Within PET-OMat-S (machine-learned potential), AuCuI$_2$ (P3m1, No. 156) is found to have a volume of 31.2 Å³/atom.
Within PET-OMat-S+D3(BJ) (machine-learned potential), Zn$_3$SeTe$_2$ (P3m1, No. 156) is found to have a volume of 26.3 Å³/atom.
Within GGA-PBE, Y$_3$InGa$_3$AlN$_8$ (Pm, No. 6) ([001] axis strained uniaxially by +3%) is found to have a volume of 14.6 Å³/atom.
Within GGA-PBE, Ta$_5$WC$_6$ (Cmmm, No. 65) ([001] axis strained uniaxially by -0.5%) is found to have a volume of 11.0 Å³/atom.
Within r²SCAN, ordered Cd$_{0.5}$Zn$_{0.5}$S (P3m1, No. 156) (ordering with P3m1 symmetry, 25% of pairs unlike) is found to have a volume of 22.4 Å³/atom.
Within LDA, cubic CaTiO$_3$ (Pm-3m, No. 221) (P = 6 GPa) is found to have a volume of 10.8 Å³/atom. Measurements on CaTiO3 (Pnma) at ambient pressure find a volume of 11.18 Å³/atom (diffraction).
ordered W$_{0.5}$Mo$_{0.5}$N (P3m1, No. 156) (-2% isotropic strain within the (0001) plane) was studied in PET-OMat-S (machine-learned potential), where its volume equals 9.9 Å³/atom.
Within r²SCAN, Ga5InN6 (P3m1) is found to have a volume of 12.1 Å³/atom.